Computed values

4H-silicon carbide (P6_3mc) (initial structure: P63mc) was studied in GGA-PBEsol, where its calculated E_gap equals 2.12 eV. Experimentally, SiC (P63mc) has a band gap of 3.2 eV (4H, scanning tunnelling spectroscopy).
Within GGA-PBEsol, rock-salt niobium carbide ((001) biaxial strain, ε = -2.4%) is found to have a V/N of 10.5 Å³ per atom. Experimentally, unstrained NbC (Fm-3m) has a volume of 11.16 Å³/atom (diffraction).
A nanosheet of GeSc2Te4 was studied in DFT-LDA, where its EA equals 4.75 eV.
the barium calcium hafnium oxide BaCaHf2O6 (Pm) was studied in GGA-PBE, where its calculated minimum direct band gap equals 3.869 eV.
Within GGA-PBE, the Ti-Mo compound TiMo (Cmmm) (at a pressure of 12 GPa) is found to have an a of 3.107 Å, a lattice constant b of 4.579 Å, a unit-cell parameter c of 4.219 Å, a ρ_calc of 7.957 g/cm^3, a mean distance to the closest neighbouring atom of 2.620 Å and a shortest bond length from Ti to its first coordination sphere of 2.620 Å.
Within GGA-PBE, the hafnium niobium oxide Hf3NbO8 (Cmmm) is found to have a calculated E_gap of 0.00 eV.
the titanium tantalum carbide TiTa3C4 (Pmmm) (in the ZrTa3C4 lattice) was studied in GGA-PBE (remark: doubtful: the k-mesh, or the interpolation on it, may be too coarse), where its total density of states (TDOS) at E_F equals 0.382 states/eV per atom.
the lanthanum scandium tantalum oxide LaScTa2O8 (P2) was studied in r²SCAN, where its ⟨d_NN⟩ (La site, 6-fold coordination) equals 2.398 Å.
Within rigid-ion Morse (force field), GeSiO4 (Cmmm) ((001) biaxial strain, ε = +3%) is found to have a V/N of 9.2 Å³ per atom.
Within DFT-LDA, SnPb3S4 (Pm-3m) (on the lattice of SnPb3Se4) is found to have a lowest ω_opt(Γ) (< 0 if imaginary) of -113.2 cm⁻¹.
Within r²SCAN, the niobium tungsten oxide NbWO4 (I-4m2) is found to have an a of 3.983 Å, a unit-cell parameter c of 8.500 Å, a ρ_calc of 8.392 g/cm^3 and a mean distance to the closest neighbouring atom of 1.992 Å.
Within GGA-PBEsol, K2BaGeO4 (I-4) (at a pressure of 6 GPa) is found to have a calculated minimum direct band gap of 3.458 eV.